Computed values

| Compound | Symmetry | System | Method | Remark | Result | measured |
|---|---|---|---|---|---|---|
| K2Se3 | Cmc21 | -1% (010) biaxial strain | DFT (PBE) | - | electron effective mass m* 0.54 mₑ | - |
| Na4LiF5 | I4/mmm | - | DFT (PBEsol) | - | computed VBM–CBM gap 6.01 eV | - |
| LiBiO3 | R-3c | - | r²SCAN+rVV10 | doubtful: it includes the strain energy of another functional's geometry | ΔH_f -1.39 eV/atom | - |
| Ba2BiSbO6 | R-3 | -0.8% (10-10) biaxial strain | DFT (PBEsol) | without LO-TO splitting | highest Γ-point phonon frequency 661 cm⁻¹ | - |
| CdHgZn3Te5 | Cm | ordered Cm structure with 67% unlike-atom pairs | DFT (PBE) | doubtful: it includes the strain energy of another functional's geometry | E − E(Cm order, 33% unlike pairs) -0.099 meV atom⁻¹ | - |
| In3PAs2 | Imm2 | - | r²SCAN+D3(BJ) | - | volume 27.0 Å^3/atom | - |
| ZnSnAs2 | P-4m2 | - | DFT (PBE) | - | ΔE (vs. P3m1 phase) -42.85 meV atom⁻¹ | - |
| K2SnGeCl6 | P4/mmm | at p = 8 GPa | PET-OMAD-S (machine-learned potential) | - | volume 24.8 Å^3/atom | - |
| YAlO3 | Imma | +2% (001) biaxial strain | MACE-MPA-0 (machine-learned potential) | - | strain energy 8.329 meV atom⁻¹; mean in-plane normal stress in the tension-positive convention 6.191 GPa | - |
| ScAlB2N4 | P3m1 | lattice fixed to that of GaAlB2N4 | HSEsol | - | computed VBM–CBM gap 3.03 eV | - |
| alpha-GeTe | R3m | - | DFT (PBEsol) | - | ΔH_f -0.10 eV/atom | formation enthalpy -7.8 kcal/mol (298 K) |
| Cd2HgS3 | Imm2 | -2.25% biaxial strain in the (001) plane, other dimensions held | DFT (PBE) | - | computed VBM–CBM gap 0.70 eV | - |
| Cs6NiCdO2 | P-6m2 | -1.5% biaxial strain in the (10-10) plane | r2SCAN meta-GGA | - | magnetization M 0.00 μ_B/atom | - |
| NbWSe4 | P-6m2 | - | rev-vdW-DF2 | - | average DOS within approximately ±0.2 eV of the Fermi level 0.470 states/eV per atom | - |
| Co3S4 | Fd-3m | +1.2% shear strain between [110] and [001] | DFT (PBE) | - | average DOS within approximately ±0.4 eV of the Fermi level 0.663 states/eV per atom; strain energy 0.322 meV atom⁻¹; τ 0.619 GPa | - |
| AgCu4NiSn2 | Amm2 | +1% equibiaxial strain in (100), other strain components zero | DFT (PBE) | - | average DOS within approximately ±0.2 eV of the Fermi level 0.393 states/eV per atom | - |
| BiScO3 | R3c | at p = 2.5 GPa | DFT (PBE) | - | volume 13.8 Å^3/atom | BiScO3 (C2) at ambient pressure: volume 13.73 Å³/atom (diffraction) |
| WMo3Te8 | Imm2 | [001] axis strained by +1%, remaining dimensions unchanged | rev-vdW-DF2 | - | strain energy 0.920 meV atom⁻¹; uniaxial tensile stress (negative in compression) 1.236 GPa | - |
| GdFeO3-type LaTiO3 | - | -0.75% (001) biaxial strain | PET-OMat-S (machine-learned potential) | - | volume 12.5 Å^3/atom | unstrained LaTiO3 (Pnma): volume 12.52 Å³/atom (diffraction) |
| B2 AgMg | Pm-3m | - | DFT (PBE) | - | length of lattice vector a 3.333 Å; ρ 5.929 g/cm3; avg. NN distance r_NN 2.886 Å | a = 3.287 Å (CsCl type (B2)), density 6.111 g/cm³ (beta', single crystal, 77 K) |
| Mo2Ru3 | P-3m1 | at p = 5 GPa | r2SCAN meta-GGA | - | computed VBM–CBM gap 0.00 eV | - |
| rocksalt KCl | Fm-3m | - | PBE+D3 | - | one-third of the trace of the high-frequency dielectric tensor 2.345; directionally averaged long-wavelength refractive index 1.531; birefringence (n_e − n_o) 0.000 | electronic permittivity 2.1 (table mostly at 300 K), refractive index 1.48 (at 1030 nm) |
| ZnSiN2 | R3m | - | GW (G0W0@PBE) | - | computed VBM–CBM gap 1.81 eV | - |
| zincblende GaBi | - | uniaxial strain ε = -1.6% along [001] | PBEsol+D3(BJ) | doubtful: the k-mesh, or the interpolation on it, may be too coarse | average DOS within approximately ±0.2 eV of the Fermi level 0.085 states/eV per atom | - |
| HfZr2SiO8 | Pmm2 | - | MACE-MPA-0 (machine-learned potential) | - | ΔH_f -3.08 eV/atom | - |
| CaLa2Hf | P-3m1 | - | optB88-vdW | - | lowest zone-centre optic mode frequency (negative when imaginary) 21.48 cm⁻¹ | - |
| NiAs | P63/mmc | from an initial WZ structure | DFT (PBEsol) | doubtful: it includes the strain energy of another functional's geometry | ΔE (vs. P63/mmc phase) 312.5 meV atom⁻¹ | - |
| LiInO2 | P41212 | - | mBJ | - | reciprocal of the direction-averaged inverse hole effective mass 1.797 mₑ | - |
| MoReSe4 | - | sheet | rev-vdW-DF2 | - | average DOS within approximately ±0.2 eV of the Fermi level 0.448 states/eV per atom | - |
| LuAgSn | P-62m | - | DFT (PBEsol) | - | average DOS within approximately ±0.2 eV of the Fermi level 0.144 states/eV per atom | - |
| Ti2Ta2NbCo5 | P4/mmm | +1.5% (110) biaxial strain | WC | - | average DOS within approximately ±0.2 eV of the Fermi level 1.116 states/eV per atom | - |
| SrAuMnAs2 | I-4m2 | - | optB88-vdW | - | average DOS within approximately ±0.2 eV of the Fermi level 0.258 states/eV per atom; degree of spin polarisation around E_F 65.19 %; largest atomic spin magnetic moment 3.714 μ_B | - |